Calculated properties

AlZnBTe$_{4}$ (I$\bar{4}$)
functional: SevenNet-0 (machine-learned potential)
bulk modulus B: 32 GPa

Mg$_{2}$STe (P3m1), at 2 GPa
functional: r2SCAN
remark: without LO-TO splitting
highest-frequency Γ mode without LO–TO splitting: 367 cm⁻¹

NbPt2Cu (Pmmm), on the lattice of WPt2Cu
functional: PET-OMat-S (machine-learned potential)
min. optical phonon freq. at Γ (imag. as negative): 96.96 cm⁻¹

BeS (P4$_{2}$/mnm)
functional: r2SCAN
shear modulus (VRH average): 48.63 GPa
isotropic Young's modulus in the Voigt–Reuss–Hill (VRH) scheme: 123.6 GPa
C$_{11}$: 135.3 GPa
C$_{12}$: 68.25 GPa
C$_{13}$: 52.44 GPa

Al$_{2}$MgGeN$_{4}$ (I$\bar{4}$2m), -1.5% biaxial strain in the (100) plane
functional: AM05
E(ε) − E(0): 4.139 meV atom⁻¹
mean biaxial stress (tension positive): -3.956 GPa

GeSi4C5 (P3m1)
functional: PBEsol
hole effective mass (harmonic mean over directions): 0.567 m0
shear modulus (VRH average): 177.9 GPa
isotropic Young's modulus in the Voigt–Reuss–Hill (VRH) scheme: 418.2 GPa
C$_{11}$: 481.4 GPa
C$_{12}$: 105.2 GPa

CdSiO$_{3}$ (R$\bar{3}$)
functional: evGW0@r2SCAN
calculated electronic band gap: 4.69 eV
measured: CdSiO3 (P21/c): band gap = 5.1 eV (powder, 10 K, synchrotron UV-VUV luminescence excitation edge)

ZnPbO$_{2}$ (Pnma), at 8 GPa
functional: r2SCAN
remark: without LO-TO splitting
highest-frequency Γ mode without LO–TO splitting: 560 cm⁻¹

monoclinic Y$_{2}$O$_{3}$ (C2/m), +0.75% uniaxial strain along [100]
functional: HSE06
lattice parameter along the a axis: 14.04 Å
lattice parameter b: 3.470 Å
unit-cell edge length c: 8.585 Å
D$_{calc}$: 5.469 g/cm³
average nearest-neighbor distance: 2.230 Å
minimum first-shell distance around Y: 2.191 Å
measured: Y2O3 (C2/m): a = 13.892, b = 3.494, c = 8.614 Å (synchrotron powder XRD, on the paper's own axes); unstrained Y2O3 (monoclinic, C2/m): density = 5.43 g/cm³

Ag$_{5}$La (F$\bar{4}$3m)
functional: vdW-DF
remark: without LO-TO splitting
highest-frequency Γ mode without LO–TO splitting: 215 cm⁻¹

GaCuPd$_{4}$P (P4/mmm)
functional: r2SCAN+D3(BJ)
mean atomic volume: 14.1 Å3/atom

HfS (P6$_{3}$/mmc), on the lattice of TiS
functional: PBEsol
basal-plane ρλ: 13.59 10⁻¹⁶ Ω m²
ρλ product along [001]: 13.41 10⁻¹⁶ Ω m²

Na2GeBr2Cl2 (Cmmm), +3% uniaxial strain along [010]
functional: r2SCAN
min. optical phonon freq. at Γ (imag. as negative): -36.39 cm⁻¹
⟨ε$_{∞}$⟩: 3.426
direction-averaged n(0): 1.851

Bi$_{2}$GeO$_{5}$ (Cmc2$_{1}$), +1.5% biaxial strain in the (100) plane, other dimensions held
functional: PBEsol
min. optical phonon freq. at Γ (imag. as negative): 57.60 cm⁻¹
⟨ε$_{∞}$⟩: 5.354
direction-averaged n(0): 2.314

Pt$_{5}$Fe (Cmmm)
functional: PBEsol
ΔE$_{f}$: -0.14 eV/atom

CoMgSb (F$\bar{4}$3m)
functional: HSE06
mean atomic volume: 17.7 Å3/atom